Simulation summary

DFT-PBEsol predicts that Zn2SiO4 (Pbam) has a calculated smallest direct gap of 2.300 eV. In experiments on Zn2SiO4 (willemite, R-3), the band gap is 5.4 eV. hybrid DFT (HSE06) predicts that trigonal InGaP2 (#156) has a calculated smallest direct gap of 1.302 eV. In the lab, Ga0.5In0.5P (alloy, F-43m) shows a band gap of 1.9 eV (298 K, direct, random alloy (disordered Ga/In)). HSE06@PBE predicts that rhombohedral GaAlSb2 (#160) has a calculated smallest direct gap of 0.894 eV. HSE03 predicts that Te2Se (C2) has a calculated smallest direct gap of 0.404 eV. hybrid DFT (HSE06) gives a tetragonal PbSnTe2(110) slab (#123) (12.7 Å film) a calculated smallest direct gap of 1.104 eV. hybrid DFT (HSE06) gives a tetragonal ScInN2(110) slab (#123) (11.5 Å film) (remark: doubtful: the step to a band edge, which was taken from another method's bands, may not hold here) a calculated smallest direct gap of 1.396 eV. HSE06@PBE gives a rutile-type SiO2(110) slab (8.8 Å film) a calculated smallest direct gap of 5.621 eV. In the lab, bulk SiO2 (P42/mnm) shows an optical gap of 8.75 eV (single crystal, 290 K, optical absorption threshold). DFT-PBEsol predicts that wurtzite SiGe (#186) has a calculated smallest direct gap of 0.383 eV. WC predicts that tetragonal HfSiO4 (#113) has a calculated smallest direct gap of 3.143 eV. HSE06+D3(BJ) gives rhombohedral RbKH2 (#166) a calculated smallest direct gap of 4.158 eV. GLLB-SC gives a trigonal B2NP(11-20) slab (#156) (8.7 Å film) a calculated smallest direct gap of 1.760 eV. DFT (LDA) predicts that a rhombohedral SrLi4CTe(11-20) slab (#160) (8.5 Å film) (remark: doubtful: the gap is so narrow that the bands may be crossed or inverted) has a calculated smallest direct gap of 0.132 eV. TPSS predicts that the (0001) surface of CoAlO3 (R-3) (4.3 Å film) has a calculated smallest direct gap of 1.450 eV. hybrid DFT (HSE06) predicts that a (010) film of V2O5 (about 12 Å thick, with Se for the outermost O) has a calculated smallest direct gap of 1.944 eV. HSE06+D3(BJ)-ATM predicts that rhombohedral LaY4N5 (#166) has a calculated smallest direct gap of 1.304 eV. HSE06@PBE predicts that an orthorhombic Ta2O5(010) slab (#59) (13.0 Å film) has a calculated smallest direct gap of 3.788 eV. Measurements on bulk Ta2O5 (Amm2) find a band gap of 4.0 eV (powder, diffuse reflectance).